DFT results

1. Li2InSn4 (P4/mbm): r2SCAN meta-GGA electron-phonon resistivity at 300 K 18 micro-ohm cm
2. AlCoCu$_2$O$_4$ (No. 10): r2SCAN meta-GGA computed bandgap 1.0 eV
3. Mg2PtGe (P63/mmc): r2SCAN, for the best-conducting or the mean polarisation energy of the first plasmon for the polarisation of highest conductivity or averaged over polarisations 15.06 eV
4. VNa$_3$S$_4$ (No. 218): r2SCAN+rVV10 cell volume per atom 24 Å3/atom; vs lab value: VNa3S4 (P-421c): volume 22.65 Å³/atom (293 K, diffraction)
5. In5Sb (C2/m): isotropic Eliashberg theory in PBEsol T$_c$ (isotropic Migdal–Eliashberg) 3.4 K
6. Zr$_2$MgCF$_4$ (No. 164): r2SCAN+rVV10 net magnetic moment μ 0.0 μ_B/atom
7. ordered Ba$_{0.5}$Sr$_{0.5}$Bi$_3$ (No. 225): r2SCAN+rVV10 α$_{sol}$ (flat surface) 24 %, −ε′/ε″ (800 nm) 0.97
8. Sc2ZrAl2C3O2 (R3m): r2SCAN meta-GGA ΔH$_f$ -1.7 eV per atom
9. Hg$_2$IF$_3$ (No. 156): r2SCAN+D4 net magnetic moment μ 0.0 μ_B/atom
10. NiSc (No. 221), wavelength: 555, thickness: 10: PBEsol, for the best-conducting or the mean polarisation (remark: above a zero of ε1 at 1.94 eV that is too damped to count) energy of the first plasmon for the polarisation of highest conductivity or averaged over polarisations 12.91 eV
11. Sn$_2$PdNa$_2$ (No. 141): r2SCAN meta-GGA net magnetic moment μ 0.0 μ_B/atom
12. BeZnK$_4$O$_4$ (No. 23), temperature: 300: Boltzmann equation in PET-MAD (on a structure that the potential relaxed and DFT didn't) average phonon thermal conductivity at 300 K from Boltzmann transport with an ML potential 1.50 W m-1 K-1, κ$_L$ along the highest-κ$_L$ direction (BTE, MLIP, 300 K) 2.10 W m-1 K-1, lattice thermal conductivity along the least conductive direction at 300 K (BTE, machine-learned potential) 0.90 W m-1 K-1, max/min LTC anisotropy at 300 K (MLIP-BTE) 2.48, orientation-averaged phonon thermal conductivity at 300 K excluding phonon-isotope scattering (BTE with MLIP force constants) 1.50 W m-1 K-1, average phonon linewidth as a percentage of frequency at 300 K from a BTE calculation with a machine learning potential (MLP) 5.4 %
13. Ba$_2$TlTeO$_6$ (No. 148): r2SCAN meta-GGA spectral width of the transparent region above the lowest plasmon frequency 0.76 eV, width of the photon-energy interval showing hyperbolic behaviour 0.00 eV, C*$_{ab}$ 11, lightness L* 48, a* value -2, CIE 1976 colour parameter b* 10
14. Li2B4O7 (I41cd): r2SCAN+rVV10 volumetric mass density 2.48 g/cc, decomposition energy (negative if stable) 0 meV/atom, cohesive energy (E$_{coh}$) 6.34 eV per atom; vs lab value: density 2.45 g/cm³ (single crystal)
15. ScLuS$_2$ (No. 194): r2SCAN meta-GGA ΔH$_f$ -2.1 eV per atom
16. Cs2KCoH6 (Fm-3m): r2SCAN meta-GGA net magnetic moment μ 0.0 μ_B/atom
17. Al$_2$FeTi (No. 123): r2SCAN meta-GGA cell volume per atom 14 Å3/atom
18. Hg$_4$Pb$_2$K$_2$S$_7$ (No. 113), element: K: a learned potential, harmonic, on a structure that the potential relaxed and DFT didn't lowest Γ-point optical phonon frequency from a machine-learned potential (negative if imaginary) 10 cm⁻¹, MLIP highest zone-center phonon frequency without the non-analytical correction 309 cm⁻¹, lowest phonon frequency at cell-doubling wavevectors from a machine-learning potential (negative if imaginary) 13 cm⁻¹, largest imaginary phonon frequency from a machine-learning potential (given as negative, 0 if none) 0 cm⁻¹, phonon ω$_{max}$ (MLIP) 309 cm⁻¹, average phonon frequency from a machine-learning interatomic potential 133 cm⁻¹
19. ordered W$_{0.5}$Mo$_{0.5}$Te$_2$ (No. 187): r2SCAN meta-GGA m$_h$* along the heaviest direction 7.49 m₀, separation ΔE between the top valence band and the next lower band at the hole band edge 0.24 eV, minimum energy separation to the next conduction band for states near the CBM 0.22 eV, smallest separation ΔE$_{min}$ to the next band for near-edge hole states 0.21 eV, larger of mean m$_e$* and mean m$_h$* at the r²SCAN level 0.79 m₀, r2SCAN contrast between electron and hole directions 10.3
20. Ga$_{26}$Na$_8$N$_{25}$ (No. 156): r2SCAN meta-GGA cell volume per atom 14 Å3/atom
21. Bi$_2$GeTe$_4$ (No. 166): rev-vdW-DF2 cell volume per atom 33 Å3/atom; vs lab value: volume 29.61 Å³/atom (diffraction)
22. Ga$_4$In$_2$O$_9$ (No. 12), start: r²SCAN: G0W0@r2SCAN smallest direct quasiparticle gap from G0W0 on top of r2SCAN 4.24 eV, ΔE$_g$ (direct minus fundamental, G0W0 from r²SCAN) 0.03 eV
23. InAsO4 (I-4): r2SCAN meta-GGA conduction-band effective mass 0.52 m₀
24. Pb$_2$Rh (No. 139): r2SCAN+rVV10 volumetric mass density 12.29 g/cc, decomposition energy (negative if stable) 86 meV/atom, cohesive energy (E$_{coh}$) 4.01 eV per atom, density of states at the Fermi level 0.53 per eV per atom